Simulation summary

At the r2SCAN+D4 level, YBi2O3Cl3 (space group P21/m) shows a volume of 18.4 Å³/atom.
At the r2SCAN+rVV10 level, Hg2CdZnSe4 (space group I-4) shows a volume of 27.0 Å³/atom.
At the r²SCAN level, RhPd3Be4 (space group Im-3m) shows a net magnetic moment of 0.00 μB/atom.
At the time-dependent LDA level, K3SrPd (space group P-3m1) shows a main peak of electron energy loss by TDDFT of 4 eV.
At the HSE06+D3 level, PdZrCl6 (space group C2/m) shows a calculated band gap of 2.77 eV.
According to r2SCAN+rVV10, NbV2Sn (space group P42/mmc) has a volume of 16.7 Å³/atom.
According to r²SCAN, VBO4 (space group I-4) has a net magnetic moment of 0.00 μB/atom.
At the r2SCAN+rVV10 level, Y3CdC (space group Pm-3m) shows a formation energy of -0.44 eV/atom.
At the r²SCAN level, BiB3O6 (space group I-42d) shows a calculated least direct gap of 4.33 eV and a calculated band gap with spin-orbit coupling of 3.25 eV. In experiments on BiB3O6 (C2), the band gap is 4.55 eV (single crystal).
According to r²SCAN, TlBiSe2 (space group R-3m) has an electronic permittivity of 15.71, a lowest optical vibration at Γ of 40 cm⁻¹ and a top vibration frequency of 159 cm⁻¹.
According to HSE, RbNaTa2O6 (space group R3m) has a calculated least direct gap of 3.81 eV.
According to r²SCAN, Sr4NiHg (space group F-43m) (wavelength: 633, thickness: 10) has a least plasma energy over polarisations of 1.74 eV, a ratio of the second-greatest to the greatest of the three principal plasma energies of 1, a reflectance at 633 nm of 62 %, a plasmonic quality −ε1/ε2 at 633 nm of 0.55, a lightness L* of 84 and a redness a* of -4.